DFT results

When ordered Sn0.125Si0.375Ge0.5 (space group Pmm2) is calculated with LDA, the V/N is 23 A^3/atom. When a free-standing 2D crystal of ordered HfS0.5Se1.5 is calculated with PBEsol, the valence band maximum below the vacuum level is 5.7 eV. We ran PW91 on HfN (space group P63/mmc) (+1% biaxial strain in the (0001) plane, other dimensions held) (remark: doubtful: it includes the strain energy of another functional's geometry) and found that its E_strained − E_unstrained is -6.183 meV per atom. When CuAgTi2 (space group P4mm) (+2.25% shear strain between [001] and [100]) is calculated with PBEsol, the DOS near EF (about ±0.2 eV) is 0.583 states/eV per atom, the average Fermi velocity is 3.704 10⁵ m/s, the E_strained − E_unstrained is 2.283 meV per atom and the shearing stress (τ) is 2.102 GPa. When ordered Sc0.25Al0.75N (space group Pm-3m) is calculated with PBEsol, the bulk modulus B is 242 GPa. We ran PBEsol+D3(BJ) on magnesium germanium nitride (MgGeN2) (space group R3m) (at 10 GPa) and found that its V/N is 11 A^3/atom. We ran PBE on GaScSi2O7 (space group C2) and found that its calculated bandgap energy is 4.2 eV. When 1T-tin diselenide is calculated with revPBE+D3(BJ), the V/N is 25 A^3/atom. As measured, SnSe2 (P-3m1) has a volume of 25.74 Å³/atom (diffraction). When HfWO4 (space group Cmmm) (at 8 GPa) is calculated with PW91, the V/N is 12 A^3/atom. When silica (SiO2) (space group P6222) is calculated with r2SCAN, the V/N is 14 A^3/atom. When SiO2 (P6222) is measured, the volume is 13.23 Å³/atom (diffraction). When ordered In0.5Al0.5As0.5P0.5 (space group Pmm2) (-2% biaxial strain in the (001) plane) is calculated with PBEsol, the V/N is 24 A^3/atom. We ran WC on tellurium (Te) (space group Pm-3m) (-2% biaxial strain in the (001) plane) and found that its DOS near EF (about ±0.2 eV) is 0.534 states/eV per atom and its average Fermi velocity is 15.98 10⁵ m/s.